DFT results

AuCaPSr (space group F4̄3m, No. 216) was studied in evGW0@r2SCAN, where its theoretical direct band gap equals 1.068 eV.
LaYGaZn (space group F-43m) was studied in DFT-PBEsol, where its theoretical band-gap energy equals 0.0 eV.
Within DFT-r2SCAN, TiW₃ (space group Pmm2, No. 25) (at the lattice parameters of W₃Mo) is found to have an electron-phonon coupling constant λ of 0.582 and a 300 K electron mean free path of 2.733 nm.
Within DFT-PBEsol, TaNbGe (space group Fmmm) (-1% uniaxial strain along [001]) (remark: without LO-TO splitting) is found to have a highest-frequency Γ mode without LO–TO splitting of 310 cm⁻¹.
NbTaMo4 (space group Cmmm) was studied in DFT-PBEsol, where its N(E) within ~0.2 eV of E_F equals 0.444 states/eV per atom.
HfSi3C4 (space group Amm2) (on the lattice of TiSi3C4) was studied in GFN1-xTB (tight binding), where its lowest Γ-point phonon frequency excluding acoustic modes (imaginary reported as negative) equals 99.49 cm⁻¹.
As measured, AlK3P2 (P-1) has a volume of 29.67 Å³/atom (diffraction). AlK₃P₂ (space group Ibam, No. 72) was studied in vdW-DF-cx, where its volume per atom equals 29 Å³/atom.
Within LDA (VWN), Au₆MgPd (space group I4/mmm, No. 139) is found to have a N(E) within ~0.2 eV of E_F of 0.310 states/eV per atom.
CdZn5Te6 (space group P3m1) was studied in DFT-PBEsol, where its theoretical direct band gap equals 0.944 eV.
Sr4BrCl7 (space group P-43m) was studied in DFT-r2SCAN (remark: doubtful), where its hole effective mass (harmonic mean over directions) equals 1.102 m0.
Cs₂F₅Zn (space group P4/mmm, No. 123) (+2% biaxial strain in (001), no Poisson relaxation) was studied in DFT-HSE06, where its strain-induced change in total energy equals 2.287 meV atom⁻¹ and its average in-plane normal stress (+ tensile, − compressive) equals 0.739 GPa.
CHfNbSn (space group P6̄m2, No. 187) was studied in PET-MAD-S 1.6 (machine-learned potential), where its Hill-averaged shear modulus G_H equals 77.18 GPa, its Hill-averaged Young's modulus equals 193.5 GPa, its C11 equals 218.8 GPa, its C12 equals 69.16 GPa, its C13 equals 98.98 GPa and its C33 equals 206.7 GPa.